DFT results

compound  space group  system  observed  method  remark  result
ordered Mg0.75Cd0.25  Pm-3m, #221  -  -  MS-B86bl  doubtful  mean Fermi speed 10.45 10⁵ m/s
Ga2ScZr3  P-4m2, #115  -  -  DFT (PBEsol)  -  formation enthalpy -0.42 eV per atom
Ag5SrZn  I-4m2, #119  -  -  DFT (PBEsol)  -  min. optical phonon freq. at Γ (imag. as negative) 52.15 cm⁻¹; basal-plane ρ_e-ph at 300 K 11.88 micro-ohm cm; phonon contribution to the c-axis resistivity at 300 K 15.29 micro-ohm cm; e-ph coupling constant 0.322; electron mean free path λ (300 K) 12.78 nm
TiMoNbIr  F-43m  -  -  DFT (PBEsol)  without LO-TO splitting  highest-frequency Γ mode without LO–TO splitting 242 cm⁻¹
monoclinic MgO4W  -  -  band gap 4.06 eV (wolframite, monoclinic)  HSE06 hybrid DFT  -  calculated lowest direct band-gap energy E_dir 4.933 eV
GaNiRuZn  F-43m, #216  -  -  LAK  -  V/N 13.2 Å³/atom
GaO3Sc  R-3c, #167  -  -  r2SCAN meta-GGA  -  mass per unit volume 5.258 g/cm^3; mean nearest-neighbor separation 1.971 Å; cell length a 5.268 Å; c-axis length 12.82 Å; average Sc-site bond length (3 nearest neighbors) 2.011 Å
As3Nb3PSb2Ta3  C2, #5  -2.25% isotropic strain within the (001) plane  -  r²SCAN+SOC  -  E_strained − E_unstrained 23.25 meV/atom; mean in-plane stress (negative in compression) -9.424 GPa
Li2BaSe2  P-3m1  -  -  PBEsol+D3(BJ)  doubtful  electron effective mass 0.59 m0
Al7N4Sb3  R3m, #160  -  -  r²SCAN+rVV10  doubtful  density of states N(E) averaged over approximately E_F ± 0.4 eV 0.182 states/eV per atom
Sb2Se3Sn2Te2  Cm, #8  -  -  DFT (PBEsol)  doubtful: differences from other cells or methods may come from unequal k-meshes, smearings or other settings  max. Γ phonon freq. (computed cell) 152.9 cm⁻¹
Ca3S2Te  P-3m1, #164  -0.75% isotropic strain within the (0001) plane  -  DFT (PBEsol)  -  E_strained − E_unstrained 0.883 meV/atom; mean in-plane stress (negative in compression) -0.751 GPa
ClNaO2  C2/c, #15  +0.5% uniaxial strain parallel to [001]  -  r²SCAN+D3(BJ)  -  V/N 14.3 Å³/atom
Al8Cu3Ir  P422, #89  -  -  DFT (PBEsol)  -  formation enthalpy -0.30 eV per atom
AlAs3Ga7N5  P3m1, #156  -  -  SevenNet-0 (machine-learned potential)  -  elastic stiffness constant C44 27.17 GPa; ν_VRH 0.354; Vickers hardness H_V from an empirical formula 3.296 GPa; polycrystalline P-wave velocity 4.265 km s⁻¹; polycrystalline transverse sound velocity 2.025 km s⁻¹; Debye temperature from elastic wave velocities 270.4 K
Cr3Si-type PtTa3  -  -  -  DFT (PBEsol)  -  density of states N(E) averaged over approximately E_F ± 0.2 eV 1.179 states/eV per atom; VRH shear modulus G 101.4 GPa; polycrystalline Young's modulus (Hill) 266.9 GPa; elastic stiffness constant C11 458.5 GPa; elastic stiffness constant C12 134.4 GPa; elastic stiffness constant C44 73.36 GPa
Heusler Fe2SnTi  Fm-3m, #225  -  -  HSEsol  -  min. optical phonon freq. at Γ (imag. as negative) 249.6 cm⁻¹
STeTl  P1, #1  +2.25% isotropic strain within the (001) plane  -  r2SCAN meta-GGA  -  cell length a 4.696 Å; lattice constant b 7.025 Å; c-axis length 6.908 Å; mass per unit volume 6.176 g/cm^3; mean nearest-neighbor separation 2.676 Å; shortest Te nearest-neighbour distance 2.384 Å
F3InMg  Pm-3m, #221  -  -  vdW-DF-cx  -  elastic stiffness constant C44 40.41 GPa; ν_VRH 0.278; polycrystalline P-wave velocity 5.253 km s⁻¹; polycrystalline transverse sound velocity 2.911 km s⁻¹; Debye temperature from elastic wave velocities 402.4 K
PtY3Zn2  P4/mmm, #123  -  -  BLYP  -  V/N 22.9 Å³/atom
Zr2AgAl  Pmmm  -  -  DFT-LDA  -  density of states N(E) averaged over approximately E_F ± 0.2 eV 0.863 states/eV per atom; mean Fermi speed 4.032 10⁵ m/s
ordered MgS0.5Se0.5  I41/amd, #141  P = 2 GPa  -  r2SCAN meta-GGA  -  min. optical phonon freq. at Γ (imag. as negative) 103.6 cm⁻¹
RuIrGa2  P4/mmm  -  -  DFT (PBEsol)  -  density of states N(E) averaged over approximately E_F ± 0.4 eV 0.476 states/eV per atom; VRH shear modulus G 106.0 GPa; polycrystalline Young's modulus (Hill) 277.1 GPa; max. Γ phonon freq. (computed cell) 263.5 cm⁻¹; IrGa–RuGa mixing energy (Pm-3m endmembers as reference) -54.11 meV/atom; ν_VRH 0.307
AlAu2InS2Se2  C2, #5  -1% isotropic strain within the (010) plane  -  HSE06 hybrid DFT  -  calculated lowest direct band-gap energy E_dir 2.785 eV
FeCd2Ag  P4/mmm  +3% biaxial strain in the (001) plane  -  DFT (PBEsol)  -  lattice strain Δd/d_0 of the (001) planes -4.697 %
HfNbSi2C4  P3m1  -0.75% biaxial strain in the (0001) plane  -  HSE06 hybrid DFT  -  min. optical phonon freq. at Γ (imag. as negative) 51.95 cm⁻¹
TiCuZnGa  Pmmm  -  -  r²SCAN+rVV10  -  V/N 14.1 Å³/atom
Al3As3GaP  Pmm2, #25  -  -  M11  -  calculated lowest direct band-gap energy E_dir 6.275 eV
MoV5  P-3m1, #164  -  -  OFR2  -  calculated energy band gap 0.00 eV
O3SrZn2  Immm, #71  -1.5% isotropic strain within the (001) plane  -  DFT (PBEsol)  -  cell length a 3.251 Å; lattice constant b 4.192 Å; c-axis length 10.54 Å; mass per unit volume 6.158 g/cm^3; mean nearest-neighbor separation 2.104 Å; shortest Sr nearest-neighbour distance 2.626 Å
MoIr2Si2  P-3m1  -  -  DFT (PBEsol)  -  V/N 14.6 Å³/atom
STeW  R3m, #160  -1% isotropic strain within the (0001) plane  -  r²SCAN+D3(BJ)  -  cell length a 3.312 Å; c-axis length 40.27 Å; mass per unit volume 8.949 g/cm^3; mean nearest-neighbor separation 2.514 Å; shortest Te nearest-neighbour distance 2.700 Å; distance from Te to its farthest first-shell neighbor 2.702 Å